compound	symmetry	measured	method	result
U<sub>2</sub>CoSb<sub>4</sub>	P-4m2, no. 115	UCo0.5Sb2 (alloy, P4/nmm): saturation moment per atom = 0.3171 μB (1.9 K, spontaneous magnetization along the easy axis)	r2SCAN+rVV10	net moment 0.0 μB per atom
BiSbS<sub>3</sub>	Pnma, no. 62	-	HSE	calculated band gap 1.7 eV